Calculated properties

We ran PBEsol on K1 Sb1 Zn1 (space group P6̄m2) (+1.5% (0001) biaxial strain) (remark: without LO-TO splitting) and found that its top optical phonon is 196 cm⁻¹.
When wurtzite CdS (space group P6₃mc) (at 1.5 gigapascals) is calculated with PET-OMAD-S (machine-learned potential) (remark: without LO-TO splitting), the top optical phonon is 305 cm⁻¹. As measured, CdS (F-43m) has a highest zone-centre phonon of 246 cm⁻¹ (film, 4.1 nm, 100 K, in situ resonant Raman).
When Al4AsP3 (space group P-43m) is calculated with GFN1-xTB (tight binding), the shear modulus (Hill average) is 35.77 GPa, the Young's modulus (Hill average) is 91.62 GPa, the highest zone-centre vibration of the computed cell is 379.9 cm⁻¹, the energy of mixing from AlP and AlAs in the F-43m structure is -21.69 meV/atom, the Poisson's ratio (Hill average) is 0.281 and the Vickers hardness (empirical estimate) is 5.401 GPa.
When As1 Ga1 (uniaxially strained by +2.4% along [110]) is calculated with LDA, the volume is 22.4 Å³ per atom. Experimentally, unstrained As1 Ga1 (F-43m) has a volume of 22.59 Å³/atom (diffraction).
When 2H-SiC (+1.5% (0001) biaxial strain) is calculated with PBEsol on HSE06 bands+SOC, the electron mobility at 300 K (mean over directions) is 1463 cm²/(V s), the electron mobility at 300 K (in the strained plane, on average) is 1197 cm²/(V s), the electron mobility at 300 K (normal to the strained plane) is 1994 cm²/(V s), the hole mobility at 300 K (mean over directions) is 231.4 cm²/(V s), the hole mobility at 300 K (in the strained plane, on average) is 136.5 cm²/(V s) and the hole mobility at 300 K (normal to the strained plane) is 421.4 cm²/(V s). Experimentally, unstrained SiC (4-layer polytype, P63mc) has an electron mobility of 900 cm²/(V s) (300 K, handbook's upper value for pure samples). Experimentally, unstrained SiC (4H, P63mc) has a hole mobility of 115 cm²/(V s).
When Ta3Sn (space group Pm-3n) is calculated with MACE-MPA-0 (machine-learned potential), the volume is 18.6 Å³ per atom. In the lab, Ta3Sn (Pm-3n) shows a volume of 18.36 Å³/atom (diffraction).
We ran PBE on rock-salt TaC (space group Fm-3m) (+3.6% uniaxial strain along [001]) and found that its volume is 11.5 Å³ per atom. Experimentally, unstrained TaC (Fm-3m) has a volume of 11.04 Å³/atom (diffraction).
We ran r2SCAN on Mo1 Ru1 Ti2 (space group P4/mmm) and found that its resistivity at 300 K is 11.6 μΩ cm.